{"formula": "BiCuTe2", "sg": "Pnma, No. 62", "xc": "r2SCAN+rVV10", "lattice thermal conductivity along a at 300 K by the Boltzmann equation in r2SCAN [W/(m K)]": 1.14, "lattice thermal conductivity along b at 300 K by the Boltzmann equation in r2SCAN [W/(m K)]": 1.80, "lattice thermal conductivity along c at 300 K by the Boltzmann equation in r2SCAN [W/(m K)]": 0.66, "free path beyond which half of the heat is carried at 300 K by the Boltzmann equation in r2SCAN [nm]": 43.1, "mean lattice thermal conductivity with one isotope of each element at 300 K by the Boltzmann equation in r2SCAN [W/(m K)]": 1.21, "share of the heat-carrying phonons' scattering that is by four-phonon collisions at 300 K by the Boltzmann equation in r2SCAN [%]": 15.0}
{"formula": "β-cadmium diphosphide", "sg": "P43212, No. 96", "xc": "r2SCAN+rVV10", "lattice thermal conductivity along a at 300 K by the Boltzmann equation in r2SCAN [W/(m K)]": 8.43, "lattice thermal conductivity along b at 300 K by the Boltzmann equation in r2SCAN [W/(m K)]": 8.43, "lattice thermal conductivity along c at 300 K by the Boltzmann equation in r2SCAN [W/(m K)]": 7.22, "free path beyond which half of the heat is carried at 300 K by the Boltzmann equation in r2SCAN [nm]": 294.4, "mean lattice thermal conductivity with one isotope of each element at 300 K by the Boltzmann equation in r2SCAN [W/(m K)]": 8.19, "share of the heat-carrying phonons' scattering that is by four-phonon collisions at 300 K by the Boltzmann equation in r2SCAN [%]": 8.0, "measured": "thermal conductivity = 15 W/(m K) (single crystal, 300 K)"}
{"formula": "AgBe2GaTe4", "sg": "I-42m, No. 121", "xc": "r2SCAN+rVV10", "lattice thermal conductivity along a at 300 K by the Boltzmann equation in r2SCAN [W/(m K)]": 7.60, "lattice thermal conductivity along b at 300 K by the Boltzmann equation in r2SCAN [W/(m K)]": 7.60, "lattice thermal conductivity along c at 300 K by the Boltzmann equation in r2SCAN [W/(m K)]": 6.02, "free path beyond which half of the heat is carried at 300 K by the Boltzmann equation in r2SCAN [nm]": 117.1, "mean lattice thermal conductivity with one isotope of each element at 300 K by the Boltzmann equation in r2SCAN [W/(m K)]": 7.26, "share of the heat-carrying phonons' scattering that is by four-phonon collisions at 300 K by the Boltzmann equation in r2SCAN [%]": 15.1}
{"formula": "ordered CdSe0.75S0.25", "sg": "Pmn21, No. 31", "xc": "r2SCAN+rVV10", "lattice thermal conductivity along a at 300 K by the Boltzmann equation in r2SCAN [W/(m K)]": 4.49, "lattice thermal conductivity along b at 300 K by the Boltzmann equation in r2SCAN [W/(m K)]": 4.46, "lattice thermal conductivity along c at 300 K by the Boltzmann equation in r2SCAN [W/(m K)]": 4.90, "free path beyond which half of the heat is carried at 300 K by the Boltzmann equation in r2SCAN [nm]": 153.0, "mean lattice thermal conductivity with one isotope of each element at 300 K by the Boltzmann equation in r2SCAN [W/(m K)]": 4.68, "share of the heat-carrying phonons' scattering that is by four-phonon collisions at 300 K by the Boltzmann equation in r2SCAN [%]": 40.0}
{"formula": "MnVO4", "sg": "Imma", "xc": "r²SCAN", "remark": "without scattering by spins", "lattice thermal conductivity along a at 300 K by the Boltzmann equation in r2SCAN [W/(m K)]": 18.53, "lattice thermal conductivity along b at 300 K by the Boltzmann equation in r2SCAN [W/(m K)]": 15.15, "lattice thermal conductivity along c at 300 K by the Boltzmann equation in r2SCAN [W/(m K)]": 4.99, "mean lattice thermal conductivity with one isotope of each element at 300 K by the Boltzmann equation in r2SCAN [W/(m K)]": 12.90, "lattice thermal conductivity in its best direction at 300 K by the Boltzmann equation in r2SCAN [W/(m K)]": 18.53}
{"formula": "PbB4O7", "sg": "Pmn21", "xc": "r²SCAN", "lattice thermal conductivity along a at 300 K by the Boltzmann equation in r2SCAN [W/(m K)]": 6.41, "lattice thermal conductivity along b at 300 K by the Boltzmann equation in r2SCAN [W/(m K)]": 10.58, "lattice thermal conductivity along c at 300 K by the Boltzmann equation in r2SCAN [W/(m K)]": 9.94, "free path beyond which half of the heat is carried at 300 K by the Boltzmann equation in r2SCAN [nm]": 11.7, "mean lattice thermal conductivity with one isotope of each element at 300 K by the Boltzmann equation in r2SCAN [W/(m K)]": 9.16, "share of the heat-carrying phonons' scattering that is by four-phonon collisions at 300 K by the Boltzmann equation in r2SCAN [%]": 11.4}
{"formula": "CuGa5Se8", "sg": "P-42m, No. 111", "xc": "r²SCAN", "lattice thermal conductivity along a at 300 K by the Boltzmann equation in r2SCAN [W/(m K)]": 7.32, "lattice thermal conductivity along b at 300 K by the Boltzmann equation in r2SCAN [W/(m K)]": 7.32, "lattice thermal conductivity along c at 300 K by the Boltzmann equation in r2SCAN [W/(m K)]": 4.75, "free path beyond which half of the heat is carried at 300 K by the Boltzmann equation in r2SCAN [nm]": 97.2, "mean lattice thermal conductivity with one isotope of each element at 300 K by the Boltzmann equation in r2SCAN [W/(m K)]": 6.60, "share of the heat-carrying phonons' scattering that is by four-phonon collisions at 300 K by the Boltzmann equation in r2SCAN [%]": 10.0}
{"formula": "Ga3AlN4", "sg": "Pm", "xc": "r2SCAN+rVV10", "lattice thermal conductivity along a at 300 K by the Boltzmann equation in r2SCAN [W/(m K)]": 130.63, "lattice thermal conductivity along b at 300 K by the Boltzmann equation in r2SCAN [W/(m K)]": 170.90, "lattice thermal conductivity along c at 300 K by the Boltzmann equation in r2SCAN [W/(m K)]": 136.97, "free path beyond which half of the heat is carried at 300 K by the Boltzmann equation in r2SCAN [nm]": 591.1, "mean lattice thermal conductivity with one isotope of each element at 300 K by the Boltzmann equation in r2SCAN [W/(m K)]": 158.19, "share of the heat-carrying phonons' scattering that is by four-phonon collisions at 300 K by the Boltzmann equation in r2SCAN [%]": 2.8}